| Formula | Space group | measured | Theory | Result |
|---|---|---|---|---|
| CsErZnSe3 | Cmcm | a = 4.117, b = 15.816, c = 10.857 Å (153 K, diffraction, on the paper's own axes) | PBE+D3 | lattice constant a 4.085 Å; lattice constant b 15.834 Å; lattice constant c 10.769 Å |
| green phase BaSm2CuO5 | - | a = 12.405, b = 5.744, c = 7.283 Å (diffraction, on the paper's own axes) | PBE0 | lattice constant a 12.362 Å; lattice constant b 5.747 Å; lattice constant c 7.305 Å |
| FeB-type MnB | Pnma | a = 5.56, b = 2.977, c = 4.145 Å (diffraction, on the paper's own axes) | DFT (PBEsol) | lattice constant a 5.360 Å; lattice constant b 2.961 Å; lattice constant c 4.067 Å |
| karrooite (magnesium dititanate) | - | a = 3.739, b = 9.719, c = 10.016 Å (powder XRD, on the paper's own axes) | PBE0 | lattice constant a 3.716 Å; lattice constant b 9.701 Å; lattice constant c 10.001 Å |
| NdAlGe | I41md | a = 4.226, c = 14.604 Å (tetragonal LaPtSi type, 20 K, neutron powder diffraction) | RPBE | lattice constant a 4.313 Å; lattice constant c 14.858 Å |
| A15 Nb3Au | - | a = 5.21 Å (A15) | r2SCAN+D3 | lattice constant a 5.190 Å |
| Cr2(SO4)3 (chromium(III) sulfate) | R-3 | a = 8.124, c = 21.944 Å (diffraction) | vdW-DF-cx | lattice constant a 8.110 Å; lattice constant c 22.034 Å |
| D023 hafnium trialuminide | I4/mmm | a = 3.988, c = 17.14 Å (powder X-ray diffraction) | SCAN | lattice constant a 3.961 Å; lattice constant c 17.008 Å |